Simulation summary

Cd4HgS4Te (Imm2)
functional: DFT-HSE06
unit-cell edge length a: 4.275 angstrom
lattice constant b: 4.276 angstrom
lattice parameter c: 29.93 angstrom
D_calc: 5.499 g/cm^3
avg. NN distance rNN: 2.588 angstrom
minimum distance from S to its nearest neighbors: 2.560 angstrom

LiH3N3C3O3Cl (R3m, #160)
functional: DFT-r2SCAN
unit-cell edge length a: 7.725 angstrom
D_calc: 1.744 g/cm^3
avg. NN distance rNN: 1.253 angstrom
measured: a = 7.708, c = 9.448 Å (synchrotron powder X-ray diffraction)

Ca1 Ga1 Nb1 Os1 (F-43m, #216)
functional: CAM-B3LYP
calculated VBM–CBM gap: 3.69 eV

ordered Hg0.25Cd0.75S (R3m, #160)
functional: DFT-r2SCAN
D_calc: 5.412 g/cm^3
avg. NN distance rNN: 2.548 angstrom
unit-cell edge length a: 4.167 angstrom
lattice parameter c: 40.77 angstrom
average nearest-neighbor distance at the 4-coordinate Cd site: 2.547 angstrom

Mo5 W1 (C2/m, #12)
functional: EAM (force field)
V/N: 15.7 Å³ per atom

Br1 Cl3 K1 Pd1 Rb1 (Pm, #6)
functional: MS2
remark: doubtful: it includes the strain energy of another functional's geometry
enthalpy of mixing ΔH_mix from the Pmmm end members RbKPdBr4 and RbKPdCl4: 0.819 meV per atom

Ir5 P1 Zr1 (P4/mmm, #123)
functional: DFT-r2SCAN
unit-cell edge length a: 3.955 angstrom
lattice parameter c: 6.722 angstrom
D_calc: 17.11 g/cm^3
avg. NN distance rNN: 2.521 angstrom

S1 Se3 Ti1 W1 (P3m1, #156)
functional: DFT-PBEsol
remark: doubtful: it includes the strain energy of another functional's geometry
E_f: -0.85 eV per atom

stannite Cu2ZnSiTe4 (I-42m)
functional: DFT-r2SCAN
V/N: 26.6 Å³ per atom

KRhS2 (R-3m)
functional: BLYP
electron effective mass m*: 0.41 mₑ

Pt1 Ti5 (Cmmm, #65)
functional: DFT-HSE06
calculated VBM–CBM gap: 0.00 eV

Bi3 Sb2 Te1 (P-3m1, #164)
functional: DFT-PBEsol
N(E) within ~0.2 eV of EF: 0.608 states/eV per atom